Simulation summary

We ran PBE on Cu2InGaO4 in P-3m1 and found that its bulk modulus is 130 GPa.
When Fe2CoCu in I4/mmm is calculated with EAM (force field), the bulk modulus is 131 GPa.
When HfIr₂ in Fd3̄m is calculated with LDA, the bulk modulus is 310 GPa.
We ran MACE-MPA-0 (machine-learned potential) on RhPtCd4 in I4/mmm and found that its bulk modulus is 73 GPa.
We ran PET-OMat-S (machine-learned potential) on Li2MnFeO4 in P2 and found that its bulk modulus is 112 GPa.
We ran PBE on WSe3 in P6/mmm and found that its bulk modulus is 57 GPa.
When FeCo₈Ni in P3m1 is calculated with EAM (force field), the bulk modulus is 179 GPa.
When strontium hexaboride in Pm3̄m is calculated with PBEsol, the bulk modulus is 152 GPa.
We ran PET-OMat-S+D3(BJ) (machine-learned potential) on Sn₄GeS₅Se₅ in P3m1 and found that its bulk modulus is 36 GPa.
When C15 CaPd₂ is calculated with AM05, the bulk modulus is 111 GPa.
We ran rev-vdW-DF2 on indium(I) iodide in Cmcm and found that its bulk modulus is 16 GPa.
When ordered Sn₀.₅Si₀.₅O₂ in F4̄3m is calculated with SevenNet-l3i5 (machine-learned potential), the bulk modulus is 98 GPa.
We ran rigid-ion Morse (force field) on alpha-cristobalite SiO2 in P41212 and found that its bulk modulus is 17 GPa. As measured, SiO2 (P41212) has a bulk modulus of 16.4 GPa (Hill average of Brillouin-scattering elastic constants).
When Ba₂TiReO₆ in Fm3̄m is calculated with MACE-MPA-0 (machine-learned potential), the bulk modulus is 163 GPa.
When B1 yttrium nitride is calculated with optB88-vdW, the bulk modulus is 166 GPa.
We ran PBE on Sn3N4 in I-43d and found that its bulk modulus is 82 GPa. In experiments on Sn3N4 (γ, spinel, Fd-3m), the bulk modulus is 149 GPa (equation of state).
We ran PBEsol+U+D3 on AuAlO₂ in R3̄m and found that its bulk modulus is 196 GPa.
When Hf₂Zr₂SnS₁₀ in P3̄m1 is calculated with PET-OMAD-S+D3(BJ) (machine-learned potential), the bulk modulus is 48 GPa.
When ordered In₀.₂₅Ga₀.₇₅As in Cm is calculated with MACE-MPA-0 (machine-learned potential), the bulk modulus is 56 GPa.
We ran SevenNet-l3i5+D3(BJ) (machine-learned potential) on Na₂GeO₂ in P2₁2₁2₁ and found that its bulk modulus is 41 GPa.
We ran SevenNet-0+D3(BJ) (machine-learned potential) on Hf₃S₄Se₂ in P3̄m1 and found that its bulk modulus is 43 GPa.
We ran PET-OMat-S (machine-learned potential) on ordered Ta₀.₈₇₅Nb₀.₁₂₅C in C2/m and found that its bulk modulus is 315 GPa.
We ran vdW-DF-cx on Sc₃La in Fm3̄m and found that its bulk modulus is 51 GPa.
When Hf₃Pd₂Si₃ in Cmcm is calculated with SevenNet-0 (machine-learned potential), the bulk modulus is 159 GPa.
We ran PBE on tin monosulfide in Fm3̄m (on the lattice of PbS) and found that its bulk modulus is 38 GPa. In experiments on unstrained SnS (gamma), the bulk modulus is 86 GPa.
We ran PBE on Heusler LiAg₂In and found that its bulk modulus is 61 GPa.
We ran PBEsol on zinc-blende gallium nitride in F4̄3m and found that its bulk modulus is 188 GPa. Experimentally, GaN (hexagonal, P63mc) has a bulk modulus of 193 GPa (Voigt average of measured single-crystal stiffnesses).
When HfTaMo₂ in P4/mmm is calculated with PET-OMAD-S (machine-learned potential), the bulk modulus is 171 GPa.
When ordered Mg₀.₅Zn₀.₅Te in R3m is calculated with PBE, the bulk modulus is 36 GPa.
We ran PBE on cadmium sulfide in P6₃mc (on the lattice of CdSe) and found that its bulk modulus is 27 GPa. When unstrained CdS (P63mc) is measured, the bulk modulus is 64.3 GPa.
We ran MACE-MPA-0 (machine-learned potential) on Pd₃Au₂CuSn₂ in Pmm2 and found that its bulk modulus is 115 GPa.
When RuIr2VO8 in Cmm2 is calculated with PET-OMat-S (machine-learned potential), the bulk modulus is 232 GPa.